Calculated properties

BaCaNb₂O₆ [P4/mmm, tetragonal], biaxial ε_∥ = -2%, (001) plane by DFT-PBEsol -> average volume per atom 12.7 Å³/atom
cotunnite (lead chloride) [Pnma, orthorhombic], uniaxial strain ∥ [100]: +1.6% by DFT-r2SCAN -> average volume per atom 26.9 Å³/atom; vs observed: unstrained PbCl2 (Pnma): volume = 25.91 Å³/atom (diffraction)
Rh [Fm-3m] by DFT-PBE -> average volume per atom 14.1 Å³/atom; vs observed: volume = 13.75 Å³/atom (diffraction)
TiPdSi [F222, orthorhombic] by SevenNet-l3i5 (machine-learned potential) -> average volume per atom 15.4 Å³/atom